Computed values

calcium ferrite-type Al2CaO4 (Pnma) | an estimate of Ce³⁺'s light (PBEsol ΔSCF and a learned potential's force constants) | predicted Stokes shift ΔS of the Ce³⁺ activator: 0.34 eV | estimated FWHM of each of the two Ce³⁺ emission bands at 300 K: 239 meV
Ga2Ca3Si3O12 garnet | an estimate of Ce³⁺'s light (r2SCAN+U ΔSCF and a learned potential's force constants) | predicted Stokes shift ΔS of the Ce³⁺ activator: 0.26 eV | estimated FWHM of each of the two Ce³⁺ emission bands at 300 K: 215 meV
Ba2SiO4 (Pnma) | an estimate of Ce³⁺'s light (PBEsol ΔSCF and a learned potential's force constants) | predicted Stokes shift ΔS of the Ce³⁺ activator: 0.50 eV | estimated FWHM of each of the two Ce³⁺ emission bands at 300 K: 291 meV
ZrGd2O5 (Cmcm) | an estimate of Ce³⁺'s light (PBEsol ΔSCF and a learned potential's force constants) | predicted Stokes shift ΔS of the Ce³⁺ activator: 0.16 eV | estimated FWHM of each of the two Ce³⁺ emission bands at 300 K: 176 meV
CaBaI4 (P2/c) | an estimate of Ce³⁺'s light (r2SCAN+U ΔSCF and a learned potential's force constants) | predicted Stokes shift ΔS of the Ce³⁺ activator: 0.10 eV | estimated FWHM of each of the two Ce³⁺ emission bands at 300 K: 120 meV
GdBrF2 (R-3m) | an estimate of Ce³⁺'s light (r2SCAN+U ΔSCF and a learned potential's force constants) | predicted Stokes shift ΔS of the Ce³⁺ activator: 0.52 eV | estimated FWHM of each of the two Ce³⁺ emission bands at 300 K: 281 meV
NaYI4 (P2/c) | an estimate of Ce³⁺'s light (r2SCAN+U ΔSCF and a learned potential's force constants) | predicted Stokes shift ΔS of the Ce³⁺ activator: 0.11 eV | estimated FWHM of each of the two Ce³⁺ emission bands at 300 K: 125 meV